Computed values

| compound | symmetry | system | theory | result | lab value |
|---|---|---|---|---|---|
| trigonal NbHf2 | P-3m1, #164 | under 2 GPa pressure | DFT-PBE | lattice parameter a 3.197 Å; c lattice constant 14.19 Å; volumetric mass density 11.90 g/cm^3; average nearest-neighbor distance 2.928 Å; min. Hf–1NN distance 2.967 Å; longest Hf–neighbour distance in the first coordination sphere 3.197 Å | - |
| orthorhombic Hf2BiKO6 | Pmm2, #25 | [100] axis strained uniaxially by +1.5% | DFT-PBEsol | lattice parameter a 4.129 Å; b-axis lattice constant 8.226 Å; c lattice constant 4.124 Å; volumetric mass density 8.311 g/cm^3; average nearest-neighbor distance 2.141 Å; min. O–1NN distance 1.989 Å | - |
| Ga2BAs3 | P3m1 | +1% biaxial strain in the (0001) plane | DFT-PBE | lattice parameter a 3.902 Å; c lattice constant 9.521 Å; volumetric mass density 4.961 g/cm^3; average nearest-neighbor distance 2.301 Å; min. As–1NN distance 2.080 Å; longest As–neighbour distance in the first coordination sphere 2.489 Å | - |
| Ni3Sn2 | Pnma | -1% biaxial strain in the (001) plane | DFT-PBEsol | lattice parameter a 6.989 Å; b-axis lattice constant 5.096 Å; c lattice constant 8.139 Å; volumetric mass density 9.475 g/cm^3; average nearest-neighbor distance 2.498 Å; min. Ni–1NN distance 2.459 Å | Ni3Sn2 (Pnma): a = 7.121, b = 5.193, c = 8.145 Å (powder XRD, on the paper's own axes) |
| trigonal HgCdSeTe | P3m1, #156 | [0001] axis strained uniaxially by -1% | DFT-PBEsol | lattice parameter a 4.475 Å; c lattice constant 7.227 Å; volumetric mass density 6.884 g/cm^3; average nearest-neighbor distance 2.695 Å; min. Hg–1NN distance 2.659 Å; longest Hg–neighbour distance in the first coordination sphere 2.778 Å | - |
| 10H-ZnS | P63mc | +2.4% uniaxial strain along [0001] | DFT-PBE | lattice parameter a 3.828 Å; c lattice constant 32.20 Å; volumetric mass density 3.959 g/cm^3; average nearest-neighbor distance 2.362 Å; min. Zn–1NN distance 2.362 Å; longest Zn–neighbour distance in the first coordination sphere 2.390 Å | unstrained ZnS (phase not stated): density 4.08 g/cm³ (CVD); unstrained ZnS (wurtzite 10H, P63mc): a = 3.824, c = 31.2 Å |
| γ-nickel orthosilicate | - | - | DFT-PBEsol | lattice parameter a 8.021 Å; volumetric mass density 5.391 g/cm^3; average nearest-neighbor distance 1.775 Å | a = 8.045 Å (spinel), density 5.348 g/cm³ (γ (spinel), 296 K, X-ray diffraction) |
| cubic indium nitride | - | +2% (111) biaxial strain | DFT-PBE | lattice parameter a 5.086 Å; volumetric mass density 6.508 g/cm^3; average nearest-neighbor distance 2.188 Å; min. In–1NN distance 2.188 Å; longest In–neighbour distance in the first coordination sphere 2.208 Å; out-of-plane strain normal to (111) -1.213 % | unstrained InN (cubic, F-43m): a = 4.98 Å (300 K), density 6.97 g/cm³ (X-ray) |